Within PBE, Mg$_{3}$Zn$_{2}$O$_{5}$ (I4/mmm, No. 139) (at p = 5 GPa) is found to have a volume of 9.5 Å³ per atom.
Sn$_{2}$CdSeTe$_{2}$ (P3m1, No. 156) was studied in PBEsol, where its volume equals 28.1 Å³ per atom.
Within MACE-MPA-0 (machine-learned potential), InNbO$_{2}$ (R-3m, No. 166) is found to have a volume of 15.2 Å³ per atom.
Measurements on Mg2Pb (Fm-3m) at ambient pressure find a volume of 26.62 Å³/atom (diffraction). Mg2Pb (Fm-3m) (at 4 GPa) was studied in EAM (force field), where its volume equals 27.6 Å³ per atom.
Within PBE, LiPSe$_{2}$ (Cc, No. 9) is found to have a volume of 22.0 Å³ per atom.
Ti$_{4}$Mo$_{2}$CN (P-3m1, No. 164) (at p = 2 GPa) was studied in PBE, where its volume equals 13.2 Å³ per atom.
GaAlBi2 (P3m1) was studied in MACE-MPA-0 (machine-learned potential), where its volume equals 33.0 Å³ per atom.
Within PET-OMAD-S (machine-learned potential), TiTaC2 (P4/mmm) is found to have a volume of 10.4 Å³ per atom.
TeSe (P4/mmm, No. 123) was studied in PET-OMAD-S (machine-learned potential), where its volume equals 26.2 Å³ per atom.
In the lab, unstrained ZrPtSi (Pnma) shows a volume of 16.17 Å³/atom (295 K, diffraction). Within MACE-MPA-0 (machine-learned potential), ZrPtSi (Pnma) (-1.5% biaxial strain in the (001) plane) is found to have a volume of 16.3 Å³ per atom.
Within GFN1-xTB (tight binding), Ga$_{6}$P$_{5}$As (P-4m2, No. 115) (+0.5% [100] uniaxial strain) is found to have a volume of 22.8 Å³ per atom.
Within PBE+D3(BJ), Pb$_{2}$CaI$_{6}$ (P3m1, No. 156) ((0001)-plane biaxial strain: -0.75%) is found to have a volume of 40.7 Å³ per atom.